Calculated properties

formula, space group, system, experimental value, functional, remark, result
CaRh2Ge2, I4/mmm, "neutral Ge interstitial, 25-atom cell, from the pure elements", -, HSE06 hybrid DFT, doubtful: it includes the strain energy of another functional's geometry, defect formation enthalpy ΔHf 3.9 eV
Ge3 S4 Si1, C2, -, -, GW (G₀W₀@r2SCAN), -, calculated VBM–CBM gap 1.2 eV
Ga3 N1 P2(0 1 0) surface, Imm2, 5.5 Å thick film, -, r2SCAN meta-GGA, -, ionization potential (IP) 5.8 eV
B1 F6 K2(0 1 0) surface, Cm, 5.2 Å thick film, -, DFT (PBEsol), -, work function φ 6.8 eV
In2MnTeO8, Cmmm, "Cd substituting for In, 1 in 4", -, DFT (PBEsol), -, net μ_spin per cell 5 Bohr magnetons; largest on-site spin moment 2.402 Bohr magnetons
TaPd, P4/nmm, "(100) surface, 8.2 Å film", -, HSE06 hybrid DFT, -, calculated VBM–CBM gap 0.0 eV
O2 Sr1 Zn1(112̄0) surface, R3̄m, 7.6 Å thick film, -, EV93, -, EA 1.9 eV
ScPd7Ge2, I4/mmm, "(100) surface, 6.0 Å film", -, r2SCAN meta-GGA, -, work function φ 4.5 eV
Ge1 P1, R3m, "two-dimensional crystal, 2L", -, BEEF-vdW, doubtful, ionization potential (IP) 5.5 eV
Sn1 Ta3, Pm3̄n, -, -, optPBE-vdW, -, DOS near EF (about ±0.4 eV) 1.020 states/eV per atom
LiNb3O8, P21/c, -, volume 11.40 Å³/atom (diffraction), r2SCAN+rVV10, -, cell volume per atom 11 Å^3/atom
TaCo, P63/mmc, "neutral Ta-on-Co antisite, 36-atom cell, Co-rich", -, DFT (PBEsol), -, defect formation enthalpy ΔHf 1.6 eV
Br1 O1 Sm1, P4/nmm, -, -, r2SCAN meta-GGA, -, largest on-site spin moment 4.932 Bohr magnetons
Al7 As4 P3, P1, "Ge_As defect (site 4 of 4), 1 in every 8 substituted", -, optB86b-vdW, doubtful: it includes the strain energy of another functional's geometry, substitution energy E_sub 1.8 eV
chalcopyrite AgAlTe₂, -, "In_Ag defect, 1 in every 8 substituted", -, SOGGA, -, substitution energy E_sub 1.4 eV
Hf2 S5 Se3 Ti2, Pm, "neutral Cuᵢ defect, 24-atom supercell", -, r2SCAN+D3(BJ), -, calculated HOMO-LUMO gap 0.000 eV
Lu1 S2 Te1 Y1, C2, -, -, DFT (PBEsol), doubtful: it relaxed to a cell whose proportions differ from the given one's by over 8%, B0 50 GPa
Cr3Si-type Mo₃Pt, -, "Co_Pt defect, 1 in every 8 substituted", -, SCAN+rVV10, -, DOS near EF (about ±0.4 eV) 0.973 states/eV per atom; degree of spin polarisation around EF -6.41 %; net μ_spin per cell 2.783 Bohr magnetons; largest on-site spin moment 1.845 Bohr magnetons
A15 Mo₃Ge, Pm3̄n, -, -, optB88-vdW, -, DOS near EF (about ±0.4 eV) 0.511 states/eV per atom
MnPdS2, R-3m, "(11-20) surface, 4.7 Å film", -, MACE-MPA-0 (machine-learned potential), -, specific surface energy 0.7 J/m^2
Sc5NiAg4, -, "(110) film, about 9 Å thick (on the ordered crystal's own axes), with Cd for the outermost Ag", -, HSE06 hybrid DFT, -, calculated VBM–CBM gap 0.0 eV
As1 In4 P2 Sb1, Cm, "Ge_P defect (site 3 of 4), 1 in every 8 substituted", -, vdW-DF2, -, calculated HOMO-LUMO gap 0.000 eV
Ga7AlP4As4, R3m, "neutral As vacancy (site 1 of 4), 48-atom cell, from the pure elements", -, r2SCAN meta-GGA, doubtful, defect formation enthalpy ΔHf 3.7 eV
Zr3PdAu2Zn3, P-62m, "(10-10) surface, 6.4 Å film", -, r2SCAN meta-GGA, -, DOS near EF (about ±0.2 eV) 0.884 states/eV per atom
In1 Pd6 Zr1, P4/mmm, "Sc_Zr defect, 1 in every 4 substituted", -, MACE-MPA-0 (machine-learned potential), -, substitution energy E_sub 0.0 eV
Ga1 Mn1 Rh2(1 1 0) surface, Fm3̄m, 4.2 Å thick film, -, HSE06 hybrid DFT, doubtful, total magnetic moment per atom 1.3 Bohr magnetons per atom
Li1 Na1 Te1, P6̄2m, "I_Te defect (next to 6 Li and 3 Na), 1 in every 9 substituted", -, HSE06 hybrid DFT, doubtful, net μ_spin per cell 1 Bohr magnetons
Ca2 O4 Si1(0 0 1) surface, C2/c, 8.9 Å thick film, -, SG4, -, ionization potential (IP) 6.3 eV
Sc2Ni5Cu5, Pmmm, -, -, DFT (PBEsol), -, DOS near EF (about ±0.4 eV) 0.727 states/eV per atom
Cd4HgSe2Te3, R3m, "(010) surface, 9.0 Å film", -, SG4, -, ionization potential (IP) 5.2 eV
HfPdZn4, P4/mmm, -, -, HISS, -, DOS near EF (about ±0.2 eV) 0.372 states/eV per atom
ZnIn2GeN4, I-42m, "(100) surface, 9.5 Å film", -, r2SCAN meta-GGA, -, specific surface energy 2.5 J/m^2